Calculated properties

Within LDA, the (10-10) surface of Ge3Si (space group P63mc) (6.8 Å film, hydrogen-capped) is found to have a distance between the film's outermost nuclei other than H of 5.625 Å and a shortest distance between two atoms other than H of 2.371 Å.

Within PBEsol+SOC, the (001) surface of rock-salt HfN (space group Fm-3m) (13.5 Å film) is found to have a density of states within about 0.2 eV of the Fermi level of 0.256 states/eV per atom.

Within LDA, a sheet of WMoTe2S2 (remark: doubtful: it includes the strain energy of another functional's geometry) is found to have an energy of mixing from WMoTe4 and WMoS4 as such sheets of 5.523 meV/atom.

Within PBE, P substituting for N (site 1 of 2) in Ta3CN2 (space group Cm) (1 in 12) (remark: doubtful: it includes the strain energy of another functional's geometry) is found to have a substitution energy of 2.49 eV.

CaPbTi$_{2}$O$_{6}$ (space group Pmm2, No. 25) was studied in PBEsol, where its mean electronic relative permittivity equals 5.791.

TiAlN2 (space group P3m1) was studied in PBEsol, where its formation energy equals -1.37 eV per atom.

As on the Si site (site 1 of 3) in ordered Ge$_{0.125}$Si$_{0.875}$ (space group R3, No. 146) (under -1.5% of biaxial strain in the (0001) plane ({111} on the underlying cubic axes), 1 in 28) was studied in SevenNet-l3i5 (machine-learned potential), where its substitution energy equals -0.18 eV.

Within LDA, SrMn$_{2}$P$_{2}$ (11$\bar{2}$0) (space group P$\bar{3}$m1, No. 164) (7.5 Å film) is found to have a magnetic moment of 0.80 μB per atom.

hexagonal cesium magnesium trichloride (11$\bar{2}$0) (11.2 Å film) was studied in HSE06@PBE, where its ionization energy equals 7.78 eV.

Within HSE06, CdHg4S5 (space group Imm2) is found to have a calculated band gap of 0.70 eV.

ordered InTe$_{0.5}$Se$_{0.5}$ (space group R3m, No. 160) was studied in PBE+D3 (remark: doubtful), where its elastic constant C44 equals 8.00 GPa and its Poisson's ratio (Hill average) equals 0.289.

Within PBEsol, PtCuAl$_{4}$ (space group I422, No. 97) is found to have a density of states within about 0.4 eV of the Fermi level of 0.360 states/eV per atom.

Within PBE, VNbS$_{4}$ (space group P$\bar{6}$m2, No. 187) is found to have a density of states within about 0.4 eV of the Fermi level of 0.539 states/eV per atom, a spin polarisation near the Fermi level of -11.95 % and a largest spin moment on one atom of 1.179 μB.

The (001) surface of Hf2ZrCN2 (space group I4/mmm) (13.9 Å film) was studied in PBEsol (remark: doubtful: it includes the strain energy of another functional's geometry), where its surface energy equals 1.49 J/m².

A sheet of As2O3 (space group Fdd2) (2 layers) was studied in HSE06@PBE, where its calculated band gap equals 5.01 eV. Experimentally, bulk As2O3 (phase not stated) has a band gap of 4.0 eV (approximate value).

Within PBE, HfZrTiCN$_{2}$ (space group Amm2, No. 38) (remark: doubtful: the k-mesh, or the interpolation on it, may be too coarse) is found to have a density of states within about 0.4 eV of the Fermi level of 0.301 states/eV per atom.

Within PBE, the (010) surface of TaWSi4 (space group Cmmm) (16.0 Å film) is found to have a work function of 4.37 eV.

Within PBE, SnGe$_{2}$SeTe$_{2}$ (space group P3m1, No. 156) is found to have a hole mass (harmonic mean over directions) of 0.086 m_e.

Within PBE+D4, a sheet of BiSb3Te6 (space group Cm) (2 layers) is found to have an electron affinity of 4.20 eV.

HfZrSi$_{2}$O$_{8}$ (space group C222, No. 21) was studied in LDA (remark: doubtful: it includes the strain energy of another functional's geometry), where its formation energy equals -3.31 eV per atom.

Ga substituting for Si in CdSiH6 (space group R-3) (1 in 4) was studied in PBEsol (remark: doubtful: it includes the strain energy of another functional's geometry), where its substitution energy equals 1.14 eV.

In$_{5}$GaP$_{6}$ (space group P31m, No. 157) was studied in PBE, where its hole mass (harmonic mean over directions) equals 0.142 m_e and its energy of mixing from GaP and InP in the P63mc structure equals 7.126 meV/atom.

Within PBEsol, rock-salt KCl (space group Fm-3m) is found to have a volume of 30.1 Å³ per atom. Experimentally, it has a volume of 31.15 Å³/atom (diffraction).

Within r2SCAN, neutral antisite Mo on the Ir sublattice in Mo$_{6}$IrPt (space group Pm$\bar{3}$, No. 200) (32-atom cell) is found to have a density of states within about 0.4 eV of the Fermi level of 0.963 states/eV per atom.

Within PBE, In$_{3}$Al$_{2}$PAs$_{4}$ (11$\bar{2}$0) (space group R3m, No. 160) (8.4 Å film) is found to have a surface energy of 0.47 J/m².

Within r2SCAN, Co at a substitutional site in hexagonal close-packed osmium (1 in 36) is found to have a substitution energy of 0.68 eV.

Within r2SCAN, Mg$_{3}$Si$_{2}$GeP$_{6}$ (space group P31m, No. 157) is found to have a lattice constant a of 6.736 Å, a lattice constant c of 6.611 Å, a density of 2.477 g/cm³, a mean distance to the nearest neighbour of 2.283 Å and a mean distance from Mg to its 4 nearest neighbours of 2.465 Å.

Within PET-OMat-S (machine-learned potential), Be$_{2}$Co$_{4}$GaGe (11$\bar{2}$0) (space group R$\bar{3}$m, No. 166) (9.6 Å film) is found to have a surface energy of 1.97 J/m².

iron palladium (11$\bar{2}$0) (space group R$\bar{3}$m, No. 166) (5.4 Å film) was studied in r2SCAN, where its density of states within about 0.2 eV of the Fermi level equals 0.675 states/eV per atom, its spin polarisation near the Fermi level equals -65.78 % and its largest spin moment on one atom equals 3.205 μB.

Within HSE06@PBE, a sheet of In2SeS (space group P3m1) (1 layer) (remark: doubtful) is found to have an electron affinity of 4.33 eV.

Within r2SCAN, InAl$_{2}$Sb$_{3}$ (space group Imm2, No. 44) is found to have a lattice constant a of 4.457 Å, a lattice constant b of 13.36 Å, a lattice constant c of 6.303 Å, a density of 4.726 g/cm³, a mean distance to the nearest neighbour of 2.697 Å and a shortest distance between two atoms of 2.672 Å.

Within PBEsol, the (110) surface of β-HgS (space group F-43m) (6.2 Å film) is found to have a calculated band gap of 0.82 eV. Experimentally, HgS (F-43m) has an optical gap of 0.54 eV (film, absorption edge from transmission and reflection).